compound, space group, case, theory, remark, result, experiment
SrAgGa, Imm2, -, r2SCAN, -, E_f -0.43 eV/atom, -
NaO, P-62m, -, PBEsol, -, "lowest zone-center optical phonon frequency (negative if imaginary) 147.1 1/cm; directionally averaged lattice thermal conductivity κ_L at 300 K 3.831 W/mK; in-plane (⊥ c) lattice thermal conductivity at 300 K 3.849 W/mK; lattice thermal conductivity parallel to c (300 K) 3.794 W/mK; isotopically pure lattice thermal conductivity κ_pure at 300 K, averaged over x, y and z 3.831 W/mK", -
Ti2Ru3Ni, R-3m, -, HSE06, -, theoretical band gap 0.00 eV, -
Ge2Si, P3m1, -, WC, -, theoretical band gap 0.43 eV, -
CoTeI, Pmmn, +0.8% uniaxial strain along [100], PBEsol+DMFT, -, highest long-lived on-site d-electron moment in the paramagnetic (PM) phase 0.197 μB; instantaneous d-shell moment (maximum over sites) 1.358 μB; mass enhancement factor 1.542, -
Ti3Ru2Ga, P4/mmm, -, MACE-MPA-0 (machine-learned potential), -, B_0 156 GPa, -
ZrSn2Te6, C2/m, -, LDA, -, theoretical band gap 0.00 eV, -
In2Al2N3P, Cm, +1.5% uniaxial strain along [001], PBEsol, -, lowest zone-center optical phonon frequency (negative if imaginary) 85.33 1/cm, -
GaB3As3Sb, P3m1, -, LDA, without LO-TO splitting, highest phonon wavenumber at q = 0 (without LO–TO splitting) 668 1/cm, -
Co4Pd5, I4/mmm, -, PBEsol, -, polycrystalline transverse sound velocity 2.812 km s⁻¹; Debye characteristic temperature from elastic data 398.9 K, -
CoCuPd8, Cmmm, at 9 GPa, HSE06, -, net magnetic moment μ 0.46 Bohr magnetons per atom, -
Zr2RuSi2, P4/mbm, -, PBEsol, -, E_f -0.97 eV/atom, -
K2AgSb, Cmcm, -0.75% uniaxial strain along [100], WC, -, average volume per atom 32.9 Å³ per atom, unstrained K2AgSb (C2221): volume = 33.97 Å³/atom (diffraction)
NiAu, P4/nmm, -, PBEsol, -, lowest zone-center optical phonon frequency (negative if imaginary) 77.17 1/cm, -
hcp Ca, -, -, PBEsol, -, electronic density of states near the Fermi level (within about 0.4 eV) 1.471 states/eV per atom; G_H 9.03 GPa; VRH-averaged elastic modulus E 23.22 GPa; C11 29.79 GPa; C12 14.98 GPa; C13 8.10 GPa, "Ca (Fm-3m): shear modulus = 7.85 GPa (348 K); Ca (α (fcc), Fm-3m): Young's modulus = 19.6 GPa"
RbLiCl2, P4/nmm, +1.6% uniaxial strain along [001], r2SCAN, -, strain averaged over the two transverse directions -0.143 %, -
HfTaW2Si2, Fmm2, -, PET-OMat-S (machine-learned potential), -, E_f -0.36 eV/atom, -
GaTe, R-3m, -, LDA, -, electronic density of states near the Fermi level (within about 0.2 eV) 0.030 states/eV per atom, -
β-PtO2, Pnnm, -, PET-OMAD-S+D3(BJ) (machine-learned potential), -, average volume per atom 10.4 Å³ per atom, -
HfTi2Ga3, P-3m1, -, r2SCAN, -, average volume per atom 16.7 Å³ per atom, -
MgPd2Cu, P4/mmm, -, PET-OMAD-S (machine-learned potential), doubtful: it relaxed to a cell whose proportions differ from the given one's by over 8%, E_f -0.46 eV/atom, -
Sr3Sc2O6, I4/mmm, -, PBEsol, -, harmonic average of the effective mass of holes over crystal directions 1.257 mₑ; G_H 52.70 GPa; VRH-averaged elastic modulus E 136.6 GPa; C11 172.2 GPa; C12 110.5 GPa, -
Zr2TaRu6Sn3, Cmmm, -, HSE06, -, theoretical band gap 0.00 eV, -
Hf2RhAu3, P4mm, -, r2SCAN+rVV10, doubtful: it includes the strain energy of another functional's geometry, E_f -0.74 eV/atom, -